DFT results

Crystal	Symmetry	System	experiment	Method	Cell volume per atom [Å³/atom]
10H-silicon carbide	#156	+0.5% equibiaxial strain in (10-10)	unstrained SiC (P3m1): volume = 10.34 Å³/atom (diffraction)	PET-OMat-S (machine-learned potential)	11
potassium indium ruthenium hydride (KInRuH6)	#149	-	-	PBEsol	13
ordered In0.25Ga0.75P0.5As0.5	#8	-	-	HSE06	23
Ta-V-Pt compound TaVPt6	#65	-	-	PBEsol	15
molybdenum titanium silicide (Mo2TiSi3)	#38	-	-	MACE-MPA-0 (machine-learned potential)	14
lanthanum yttrium vanadium oxide (LaYV2O8)	#119	at 6 gigapascals	-	MACE-MPA-0 (machine-learned potential)	14
Rh-Sn-Pb compound Rh4Sn3Pb5	#215	-	-	LDA	22
ilmenite-type ZnTiO3	R-3	-	-	PET-OMat-S+D3(BJ) (machine-learned potential)	10
indium bismuth sulfide (InBiS3)	#36	-	-	rVV10	26
scandium indium selenide (ScInSe2)	#194	-	-	r2SCAN	25
rubidium potassium sodium phosphide (RbKNaP)	#186	-	-	r2SCAN	32
Hf-Zr-Ru compound HfZr2Ru3	#123	-	-	HSE06	17
As3 Ga5 N2	#119	-	-	LDA	17
ordered K0.5Rb0.5MgSb	#99	-	-	r2SCAN	33
C49 titanium disilicide	#63	+1% equibiaxial strain in (100)	unstrained TiSi2 (Fddd): volume = 14.14 Å³/atom (diffraction)	HISS	14
ordered BeS0.2Te0.8	#160	+2% equibiaxial strain in (10-10)	-	SevenNet-l3i5 (machine-learned potential)	22
ordered In0.5Ga0.5N	#26	-	-	GFN1-xTB (tight binding)	15
rubidium silver gold sulfide (RbAg2AuS2)	#12	+1.6% equibiaxial strain in (010)	-	PET-OMat-S (machine-learned potential)	32
Al2 Cu2 Ni1 Pt1 Ti2	#115	-	-	SevenNet-0 (machine-learned potential)	14
Al5 As4 Bi3 In2	#160	-	-	LDA	27
Rb2K3AgO2Te	Pmm2	+3% biaxial strain in the (100) plane	-	MACE-MPA-0 (machine-learned potential)	34
Ag7P	Fm-3m	-	-	r2SCAN	17
strontium calcium telluride (Sr2CaTe3)	#164	-	-	r2SCAN	36
B1 N1 Zr3	#148	-	-	HSE06	16